Simulation summary

crystal  space group  system  functional  remark  effective mass of electrons [m_0]  experiment
ZrSiO4  I41/amd  -1.5% biaxial strain in the (100) plane  PW91  -  2.96  -
cubic SrMgFeH6  F-43m  -  r2SCAN meta-GGA  -  0.99  -
monoclinic Cd3SSe2  Cm  -1.5% [001] uniaxial strain  r2SCAN meta-GGA  -  0.12  -
monoclinic divanadium pentoxide (V2O5)  Cm  -  r2SCAN meta-GGA  doubtful  4.31  -
orthorhombic Sc4InN5  Immm  +2.4% [001] uniaxial strain  GLLB-SC  -  0.41  -
perovskite rubidium trifluoromanganate  Pm-3m  -2% equibiaxial strain in (001)  GGA-PBEsol  -  0.47  -
rhombohedral LuGa2AlO6  R3  -  DFT-LDA  -  0.32  -
Be4TeO7  F-43m  -0.5% biaxial strain in the (111) plane  GGA-PBEsol  -  0.31  -
orthorhombic zirconium(IV) oxide (ZrO2)  Pca21  +1% equibiaxial strain in (100)  mBJ  doubtful  1.44  -
monoclinic YScAlN3  P21  -  GGA-PBE  -  0.88  -
ZnTe  P63mc  +1.5% uniaxial strain along [11-20], other dimensions held  GGA-PBE  -  0.09  unstrained ZnTe (F-43m): electron mass 0.13 m_e
Cs2GeSe3  C2/m  -  r2SCAN meta-GGA  -  1.45  -